DFT results

The (100) surface of Cu2ZnTiS4 in I-4 was studied in DFT-r2SCAN, where its surface energy γ equals 0.66 J m⁻².

Within DFT-r2SCAN, the (112) surface of Li5GeP3 in Imm2 is found to have a surface energy γ of 0.56 J m⁻².

Within DFT-r2SCAN, the (01-12) surface of Cu37In3Ga6Si6 in R3m is found to have a surface energy γ of 1.21 J m⁻².

Within DFT-r2SCAN, tetragonal Zr$_{3}$CuSi$_{3}$As$_{3}$ in P4/nmm, #129 (spin-orbit: if heavy) is found to have a line resistivity at 8 nm linewidth and 300 K (square cross-section, r2SCAN with any spin-orbit coupling correction) of 38.3 μΩ·cm.

Within DFT-r2SCAN, Ag3Cd2In in P2/c is found to have a spin polarization of the current (negative for minority spin) of 0.00 %, a min. plasma freq. over all directions of 7.43 eV, a largest principal plasma frequency of 7.81 eV, a ρλ product of 11.3 10⁻¹⁶ Ω m², a product of bulk resistivity and mean free path along the most favourable axis of 10.7 10⁻¹⁶ Ω m² and a ρ × λ (worst-case axis) of 12.3 10⁻¹⁶ Ω m².

Within DFT-r2SCAN, orthorhombic Tl$_{4}$Pb$_{2}$Bi in Immm, #71 is found to have a Fermi velocity (RMS average) of 9.75 10⁵ m/s, a plasma energy along the a direction of 6.67 eV, a plasma frequency along the b axis of 6.12 eV and a c-axis plasma frequency of 6.21 eV.

L12 FeNi3 in Pm-3m was studied in DFT-r2SCAN, where its bulk modulus K equals 210 GPa.

Within r2SCAN+rVV10, tetragonal Be$_{2}$AsI in I-42d, #122 is found to have a density of 4.40 g/cm^3 and an atomisation energy per atom of 3.34 eV/atom.

Within DFT-r2SCAN, tetragonal GeO$_{2}$ (temperature: 300) is found to have a r2SCAN-BTE phonon thermal conductivity at 300 K, maximised over all directions of 62.23 W/m-K, an isotopically pure average lattice thermal conductivity at 300 K (r2SCAN, BTE) of 49.33 W/m-K, a Γ$_{4ph}$/Γ$_{total}$ of heat-carrying phonons at 300 K (r2SCAN, BTE) of 2.5 %, a cutoff MFP giving half of the total lattice thermal conductivity at 300 K by the BTE with the r2SCAN meta-GGA of 62.1 nm, a r2SCAN phonon thermal conductivity in the a direction at 300 K from Boltzmann transport theory of 39.01 W/m-K and a phonon thermal conductivity along b at 300 K from r²SCAN Boltzmann transport calculations of 39.01 W/m-K. In experiments on GeO2 (P42/mnm), the thermal conductivity is 52.9 W/(m K) (film, 1100 nm, along c, 300 K, time-domain thermoreflectance).

HfTaSbTeO10 in Imm2 (no spin) was studied in DFT-HSE06, where its calculated minimum vertical gap between the valence and conduction bands equals 2.37 eV and its density equals 6.72 g/cm^3.

Within DFT-HSE06, β-HfMo$_{2}$O$_{8}$ in C2/c, #15 is found to have an E$_{f}$ of -2.36 eV/atom.

Within r2SCANh, tetragonal ZnAlON in I4$_{1}$md, #109 is found to have a volume of 9.0 Å^3/atom.

Within r2SCAN+rVV10, a (11-20)-oriented surface of rhombohedral K$_{2}$Ba$_{6}$Cd$_{7}$Sn$_{9}$Ge$_{30}$ in R3, #146 is found to have a surface energy γ of 0.77 J m⁻².

Within r2SCAN+rVV10, a (130)-oriented surface of monoclinic Cs$_{2}$Te$_{2}$S in Cc, #9 is found to have a surface energy γ of 0.28 J m⁻².

orthorhombic Mn$_{3}$Co in Immm, #71 was studied in DFT-r2SCAN, where its bulk modulus K equals 113 GPa.

Within DFT-PBEsol, RhPtAl2 in Fm-3m (wavelength: 633, thickness: 10) is found to have a CIELAB b* of 3, a C* of 13, a flat-surface solar absorptance of 41 %, a daylight transmittance at a film thickness of 10 nm of 50 %, a hyperbolic bandwidth of 0.00 eV and a reflectance difference between polarizations at 633 nm of 0 points.